Calculated properties

Y3Pd2Pt4In3 [I4/mmm] by r2SCAN meta-GGA -> atomic volume 19.3 A^3/atom
Rb2At6IBr [P1] by r²SCAN+rVV10 -> atomic volume 46.3 A^3/atom
Chevrel phase NaMo6S8 by DFT (PBEsol) -> atomic volume 17.9 A^3/atom
Li3Ir [Fm-3m] by r2SCAN meta-GGA -> atomic volume 13.0 A^3/atom
PbHgMo2S4 [P-3m1] by r2SCAN meta-GGA -> atomic volume 22.5 A^3/atom
Cs2HfTe3 [Cmcm] by r²SCAN+rVV10 -> atomic volume 43.8 A^3/atom
CaGaSi [P-6m2] by DFT (PBEsol) -> atomic volume 20.8 A^3/atom
RbZn(CO3)F [P-6] by r2SCAN meta-GGA -> atomic volume 13.8 A^3/atom
ThNi2P2 [I4/mmm] by r2SCAN meta-GGA -> atomic volume 15.4 A^3/atom
K2MgIn6 [P-3m1] by r2SCAN meta-GGA -> atomic volume 29.4 A^3/atom
NaIn(SeO3)2 [Pnma] by r2SCAN meta-GGA -> atomic volume 14.5 A^3/atom [experimental value: volume = 14.25 Å³/atom (200 K, diffraction)]
PtO2 [Fd-3m] by r2SCAN meta-GGA -> atomic volume 13.9 A^3/atom
BaAg2O2 [P-3m1] by r²SCAN+rVV10 -> atomic volume 16.9 A^3/atom
PtAlO2 [R-3m] by HSE06 hybrid DFT -> atomic volume 10.3 A^3/atom
MgSb2O6 [P-31m] by DFT (PBE) -> atomic volume 12.2 A^3/atom [experimental value: MgSb2O6 (P42/mnm): volume = 10.97 Å³/atom (diffraction)]
FeNiSi2 [P21] by r2SCAN meta-GGA -> atomic volume 10.8 A^3/atom
TiTa2S6 [P-31m] by vdW-DF-cx -> atomic volume 18.7 A^3/atom
TlPaOBr4 [C2/m] by r²SCAN+rVV10 -> atomic volume 30.4 A^3/atom
Y2SiCl2 [R-3m] by r²SCAN+rVV10 -> atomic volume 26.1 A^3/atom
Ba4HgCdAs4 [Cm] by r2SCAN meta-GGA -> atomic volume 32.9 A^3/atom
SiCl2 [Cmcm] by r²SCAN+rVV10 -> atomic volume 28.6 A^3/atom [experimental value: SiCl2 (C2/c): volume = 30.35 Å³/atom (293 K, diffraction)]
Li3NdBi2 [P-3m1] by r²SCAN+rVV10 -> atomic volume 23.4 A^3/atom [experimental value: volume = 23.26 Å³/atom (200 K, diffraction)]
KGa5Sn8O16 [I-4] by r2SCAN meta-GGA -> atomic volume 21.6 A^3/atom
MoTcRh2 [I-4m2] by r2SCAN meta-GGA -> atomic volume 14.2 A^3/atom